With DFT (PBEsol), we obtain for Ag2 As1 Ba1 Bi1(100) (space group P4/nmm) (7.0-Å-thick slab) a calculated energy gap of 0.00 eV.

With DFT (PBEsol), we obtain for Mo3 Ta2(0001) (space group R-3m) (18.5-Å-thick slab) a calculated energy gap of 0.00 eV.

Calculations on Sb3 Sn1 Te4 Y8 (space group R-3m) with DFT (PBEsol) yield a DOS within ~0.4 eV of E<sub>F</sub> of 0.340 states/eV per atom.

With r2SCAN meta-GGA, we obtain for Mn1 O6 Pb1 Te1(11-20) (space group P312) (7.7-Å-thick slab) (remark: not the ground state) a VBM depth below vacuum of 6.61 eV.

Calculations on a neutral Pb-on-Na antisite (Pb<sub>Na</sub>) (site 2 of 2) in Cd1 Cl6 Na2 Pb1 (space group R3) (periodic cell with 30 atoms) with HSE06 hybrid DFT yield a calculated largest energy gap near the Fermi level of 4.060 eV and a calculated occupied-unoccupied gap of 0.000 eV.

Calculations on a neutral vacancy on the Mo sublattice (v<sub>Mo</sub>) in F6 Mo1 V1 (space group R-3) (periodic cell with 32 atoms) with HSE06 hybrid DFT yield a calculated largest energy gap near the Fermi level of 2.032 eV, a calculated occupied-unoccupied gap of 2.032 eV, a total spin magnetic moment of the cell of 14 μ_B and a maximum local spin moment of 1.990 μ_B.

Calculations on Co4 Ge4 Nb1 Zr1 (space group Cmmm) with SCAN (remark: doubtful: it includes the strain energy of another functional's geometry) yield a Co<sub>2</sub>ZrGe<sub>2</sub>–Co<sub>2</sub>NbGe<sub>2</sub> mixing energy (I4/mmm endmembers as reference) of 1.963 meV/atom.

With DFT (PBEsol), we obtain for a neutral vacancy on the Co sublattice (V<sub>Co</sub>) (site 2 of 5) in Co5 Fe5 Ni1 Pt1 (space group Imm2) (24-atom host supercell, chemical potentials taken from the elemental phases) an E<sub>f</sub> of 1.39 eV.

Calculations on tau-manganese aluminum with HSE06 hybrid DFT yield a DOS within ~0.4 eV of E<sub>F</sub> of 0.396 states/eV per atom, a spin polarisation near the Fermi level of -46.78 % and a maximum local spin moment of 3.667 μ_B. As measured, MnAl (τ, P4/mmm) has an ordered moment of 1.94 μB (for Mn).

Calculations on the (110) surface of Y4ScSe4 (space group I4/m) (12.3 Å film) with r2SCAN meta-GGA yield a work function φ of 3.02 eV.

Calculations on an In-for-Sn substitution (In<sub>Sn</sub>) in chalcopyrite cadmium tin diarsenide (site fraction 1/8) with MS-B86bl yield a calculated occupied-unoccupied gap of 0.000 eV.

With r2SCAN meta-GGA, we obtain for neutral B in an interstitial position (B<sub>i</sub>) in Ir1 Rh1 (space group P4/mmm) (Ir-rich case, periodic cell with 32 atoms) an E<sub>f</sub> of 0.26 eV.

Calculations on Au1 Ga2 Zr1 (space group P4/mmm) with MS0 yield a DOS within ~0.4 eV of E<sub>F</sub> of 0.367 states/eV per atom.

Calculations on Ga2 Mg1 Zr1 (space group P4/mmm) with HSE12s yield a DOS within ~0.4 eV of E<sub>F</sub> of 0.271 states/eV per atom.

With DFT (PBEsol), we obtain for USbTe (space group P4/nmm) a unit-cell parameter a of 4.247 angstrom, a unit-cell edge length c of 8.825 angstrom, a D<sub>calc</sub> of 10.17 g cm⁻³, a nearest-neighbor distance averaged over all atoms of 3.074 angstrom and a shortest interatomic distance of 3.003 angstrom. In experiments on USbTe (P4/nmm), a = 4.321, c = 9.063 Å (tetragonal P4/nmm, quoted experimental lattice constant).

Calculations on a neutral vacancy on the Br sublattice (V<sub>Br</sub>) in a sheet of Br6 Cu2 Sn1 (36-atom host supercell, chemical potentials taken from the elemental phases) with PET-OMat-S+D3(BJ) (machine-learned potential) yield an E<sub>f</sub> of 1.63 eV.